| crystal | space group | theory | remark | highest-frequency Γ mode without LO–TO splitting [cm-1] | experiment |
|---|---|---|---|---|---|
| 3C-SiC | #216 | rev-vdW-DF2 | without LO-TO splitting | 777 | highest zone-centre phonon 797.5 cm⁻¹ (3C (zinc blende), 292 K, FTIR reflectance) |